Computed values

With r2SCAN+rVV10, we obtain for Pd4Se (space group P-421c) an atomic volume of 16 Å3/atom. With G0W0@r2SCAN, with spin-orbit coupling where it matters, averaged at 300 K, over all directions, we obtain for InP (indium(III) phosphide) a G₀W₀ mean hole effective mass m_h* of 0.542 m0. Experimentally, InP (F-43m) has a hole mass of 0.4 m_e (averaged). With r2SCAN+rVV10, we obtain for Bi3 In3 Y10 (space group P-62m, no. 189) (remark: the magnetic order is undecided) a net magnetic moment μ of 0.1 Bohr magnetons per atom. With DFT-r2SCAN, we obtain for the (310) surface of Sc3SnN (space group Pm-3m) a specific surface energy of 1.4 J/m2. Calculations on CuAu-ordered InGaP2 with r2SCAN+rVV10 yield a net magnetic moment μ of 0.0 Bohr magnetons per atom. Calculations on (C5H6N5)2Cl2·H2O (space group P2/c, no. 13) with HSE06+D3 yield an atomic volume of 10 Å3/atom. When (C5H6N5)2Cl2·H2O (P2/c) is measured, the volume is 10.00 Å³/atom (90 K, diffraction). With DFT-r2SCAN, we obtain for Cr2 Mg1 Nb2 S8 (space group Imm2, no. 44) (remark: the magnetic order is undecided) a maximum atomic magnetic moment μ_max of 2.70 μB, a magnetization of 0.00 T and an energy of the lowest non-ferromagnetic order relative to the ferromagnetic state of -4 meV per magnetic atom. With Boltzmann equation in r2SCAN, with Li's mass set to 107.9, we obtain for chalcopyrite LiGaTe2 (space group I-42d) (temperature: 300, mass of: Li, mass: 107.9) an average lattice thermal conductivity at 300 K (BTE, r2SCAN) with the atomic mass of one element changed of 2.74 W/m-K, a lattice thermal conductivity along the most conductive direction at 300 K (BTE, r2SCAN, atomic mass of one element changed) of 3.11 W/m-K, a r2SCAN BTE phonon thermal conductivity κ_ph in the direction of poorest heat conduction at 300 K, with one element assigned a different mass of 2.56 W/m-K, a r2SCAN-BTE phonon thermal conductivity anisotropy factor (highest/lowest direction) at 300 K after changing the atomic mass of one element of 1.21, an isotopically pure average lattice thermal conductivity at 300 K (r2SCAN, BTE, one element's mass changed) of 2.80 W/m-K and an average phonon linewidth-to-frequency ratio at 300 K from the r2SCAN Boltzmann transport equation with the mass of one element modified of 1.75 %.